Computed values

According to DFT (PBEsol), HfSiC$_{2}$ in P6$_{3}$mc, No. 186 (-0.75% (0001) biaxial strain) has a V/N of 13 Å³/atom.
According to rVV10, NbPtSe4 in P2/m has a V/N of 23 Å³/atom.
At the PET-OMat-S (machine-learned potential) level, TaRu3 in Pm-3m shows a V/N of 15 Å³/atom.
According to DFT (PBEsol), HfWTi$_{2}$O$_{8}$ in Pm, No. 6 (-4.5% strain applied along the [100] axis) has a V/N of 11 Å³/atom.
According to AM05, WP in P$\bar{6}$m2, No. 187 (at 10 GPa) has a V/N of 14 Å³/atom. In experiments on WP (Pnma) at ambient pressure, the volume is 14.39 Å³/atom (diffraction).
According to SevenNet-0 (machine-learned potential), CeO in Fm$\bar{3}$m, No. 225 has a V/N of 15 Å³/atom.
At the DFT (PBE) level, Mn3Co3Ga2 in R-3m (+1.2% biaxial strain in the (0001) plane) (remark: doubtful) shows a V/N of 12 Å³/atom.
At the SevenNet-l3i5 (machine-learned potential) level, PdFeGaAl in P4mm, No. 99 shows a V/N of 13 Å³/atom.
According to DFT (PBEsol), TiMoAlC in P$\bar{3}$m1, No. 164 (+2% (0001) biaxial strain) has a V/N of 14 Å³/atom.
At the vdW-DF level, Na$_{2}$PtH$_{6}$ in Fm$\bar{3}$m, No. 225 shows a V/N of 11 Å³/atom.
At the DFT (LDA) level, ordered Ca$_{0.25}$Sr$_{0.75}$O$_{2}$ in R$\bar{3}$, No. 148 shows a V/N of 14 Å³/atom.
At the DFT (PBEsol) level, AgCu$_{3}$Ni$_{2}$Sn$_{2}$ in R3m, No. 160 shows a V/N of 14 Å³/atom.
According to SevenNet-0+D3(BJ) (machine-learned potential), YScGaN$_{3}$ in P3m1, No. 156 has a V/N of 12 Å³/atom.
At the MACE-MPA-0+D3(BJ) (machine-learned potential) level, macedonite (PbTiO$_{3}$) (+0.8% (001) biaxial strain) shows a V/N of 13 Å³/atom. Experiment gives unstrained PbTiO3 (P4mm) a volume of 12.63 Å³/atom (diffraction).
According to DFT (PBEsol), zinc-blende CdS (at 2 GPa) has a V/N of 24 Å³/atom. In the lab, CdS (F-43m) at ambient pressure shows a volume of 24.81 Å³/atom (diffraction).
At the DFT (LDA) level, InGaSe2 in P-6m2 shows a V/N of 25 Å³/atom.